DFT results

* NiFe2Mn (I4/mmm): PET-OMat-S (machine-learned potential) Voigt–Reuss–Hill shear modulus 84.08 GPa, Hill-averaged Young's modulus 214.3 GPa, stiffness matrix element C11 222.0 GPa, stiffness matrix element C12 138.6 GPa, stiffness matrix element C13 124.2 GPa, stiffness matrix element C33 211.5 GPa
* AlTa2C (R3m): GGA-PBEsol stiffness matrix element C13 131.1 GPa, stiffness matrix element C33 346.2 GPa, stiffness matrix element C44 153.5 GPa, Drude ħω_p (rms average over x, y and z) 5.026 eV, Drude plasma frequency for light polarized in the basal plane 5.917 eV, Drude plasma energy ħω_p along the c axis 2.398 eV
* ZnCd4MgS6 (P3m1): r²SCAN mean atomic volume 24 A^3/atom
* TiNiPt5 (P4/mmm): optB86b-vdW+SOC DOS near EF (about ±0.2 eV) 1.381 states/eV per atom, largest atomic spin magnetic moment 0.139 Bohr magnetons, magnitude of the largest atomic orbital magnetic moment 0.021 Bohr magnetons
* Sr2CuInO3Te (P4/nmm): r²SCAN (remark: without LO-TO splitting) highest optical phonon frequency at Γ 617 cm-1
* ordered Zr0.5Ti0.5CuSi2 (P4mm): HSE03 DOS near EF (about ±0.2 eV) 0.382 states/eV per atom
* Al6N5P (P31m): MVS calculated band gap 4.2 eV
* ordered Cs0.5Rb0.5Cl (P4/mmm): SCAN+rVV10 (remark: doubtful) hole effective mass (harmonic mean over directions) 1.446 m0
* Nb3Hf2N4 (P-3m1): vdW-DF-cx DOS near EF (about ±0.2 eV) 0.348 states/eV per atom
* RbHI2 (I4/mcm): GGA-PBEsol (remark: without LO-TO splitting) highest optical phonon frequency at Γ 899 cm-1
* AuRb2Cl (Cmcm), uniaxial [010] strain of -1.2%: GGA-PBEsol (remark: without LO-TO splitting) highest optical phonon frequency at Γ 155 cm-1
* B2 AlCo, +1% (111) biaxial strain: GGA-PBEsol lowest Γ-point phonon frequency excluding acoustic modes (imaginary reported as negative) 323.7 cm-1
* L12 Rh3V, uniaxial [111] strain of -1.5%: MACE-MPA-0 (machine-learned potential) (remark: without LO-TO splitting) highest optical phonon frequency at Γ 211 cm-1
* rutile CrO2 (P42/mnm): HSE (remark: not the ground state) net magnetic moment μ 0.0 μB per atom; vs expt.: saturation moment per atom = 0.67 μB (rutile, 0 K)
* GaInAsN (P3m1): GGA-PBEsol Voigt–Reuss–Hill shear modulus 29.98 GPa, Hill-averaged Young's modulus 80.17 GPa, stiffness matrix element C11 113.0 GPa, stiffness matrix element C12 59.43 GPa, stiffness matrix element C13 55.69 GPa, stiffness matrix element C33 184.0 GPa
* CsIrSe2 (P-3m1), on the lattice of CsIrS2: r²SCAN calculated direct band gap 1.516 eV
* ZrHfN2O (I4mm), uniaxial [110] strain of +1.5%: r²SCAN mean atomic volume 18 A^3/atom
* MnCrV4 (P4/mmm): PET-OMat-S (machine-learned potential) (remark: without LO-TO splitting) highest optical phonon frequency at Γ 329 cm-1
* AlAgTe2 (I-42d), +1.6% (110) biaxial strain: GGA-PBEsol (remark: doubtful) εs 11
* Pd3Si2 (R-3m): MS2 DOS near EF (about ±0.2 eV) 0.467 states/eV per atom
* Y3SeS2 (P-3m1): r²SCAN formation energy per atom -2.2 eV/atom
* SnPb2STe2 (P3m1), +1.6% (0001) biaxial strain: DFT-LDA elastic strain energy 3.190 meV atom⁻¹, average in-plane stress (tensile positive) 1.123 GPa
* ZnCu2Ni (Fm-3m): mBEEF mean atomic volume 12 A^3/atom; vs expt.: ZnCu2Ni (P4/mmm): volume = 12.01 Å³/atom (diffraction)
* SnAl2S (I-42d): r²SCAN εs 14
* HfBaAs2O8 (C2/m): GW (G₀W₀@r2SCAN) calculated direct band gap 7.028 eV
* TiPbF6 (Fm-3m), uniaxial [001] strain of +1.5%: GGA-PBEsol εs 15
* AgPdHfSi2 (I-4m2): HSE (remark: without LO-TO splitting) highest optical phonon frequency at Γ 552 cm-1
* Zn2MgSe3 (P-3m1): r²SCAN density 5.599 g/cc, average nearest-neighbor distance ⟨dNN⟩ 2.673 Å, cell parameter a 3.800 Å, lattice parameter c 9.297 Å, ⟨d⟩ from the Se site to its 6 NNs 2.686 Å
* MgCN2 (R-3m): GGA-PBEsol compression modulus 104 GPa
* La6Sb3Se2S (C2/m): r²SCAN mean atomic volume 32 A^3/atom
* ordered Ti0.25Zr0.75 (Pmm2): r²SCAN formation energy per atom 0.0 eV/atom
* AlGa2PAs2 (P3m1), +1.5% (0001) biaxial strain: OFR2 mean atomic volume 22 A^3/atom